Computed values

r²SCAN+rVV10 gives K(BF4)Xe2 (space group I-4) a net magnetization of 0.00 μ_B/atom.
DFT-r2SCAN predicts that CuTaMoO6 (copper tantalum molybdenum oxide) (space group P21) has a bulk modulus K of 141 GPa.
DFT-PBEsol gives LiNiRhSb (space group P4/nmm) a bulk modulus K of 148 GPa.
DFT-r2SCAN predicts that huttonite (ThSiO4) has a V/N of 12.4 Å3/atom. Experiment gives it a volume of 12.38 Å³/atom (diffraction).
DFT-r2SCAN predicts that a (100) slab of SrLa4Pb2GeBi (space group C2/m) has a vacuum work function of 2.77 eV.
linear response in r²SCAN gives Nb (space group Im-3m) an electron-phonon coupling constant λ of 1.60. In the lab, it shows an electron–phonon coupling constant of 1.16 (femtosecond pump-probe reflectivity).
DFT-PBEsol gives the (331) surface of Nb3W (space group Fm-3m) a vacuum work function of 4.23 eV.
r²SCAN+rVV10 gives BeCd2ZnAs8 (beryllium cadmium zinc arsenide) (space group P-1) an enthalpy of formation of -0.14 eV/atom.
DFT-r2SCAN predicts that K4Ba2Y2Se6IBr (space group Pm) has an enthalpy of formation of -2.02 eV/atom.
r²SCAN+rVV10 predicts that a (10-17) slab of Zr2N (zirconium nitride) (space group R-3m) has a vacuum work function of 3.46 eV.
DFT-HSE06 gives AgInAlOF5 (space group Imma) a calculated lowest direct bandgap of 3.08 eV.
HSE06+D3 predicts that Ca2TeBr2 (space group P-3m1) has a calculated lowest direct bandgap of 4.14 eV, a density ρ of 3.95 g/cm3 and a formation energy with respect to competing phases of 14 meV/atom.
DFT-r2SCAN gives Ca2AgI5 (calcium silver iodide) (space group C2/m) a calculated lowest direct bandgap of 3.52 eV.
DFT-r2SCAN gives LiIn4AlS8 (space group F-43m) a net magnetization of 0.00 μ_B/atom.
DFT-HSE06 predicts that Li2ZnSnTe4 (lithium zinc tin telluride) (space group I-4) has a calculated lowest direct bandgap of 2.01 eV.
r²SCAN0 gives La3Re5O22 (lanthanum rhenium oxide) (space group R-3) a net magnetization of 0.00 μ_B/atom.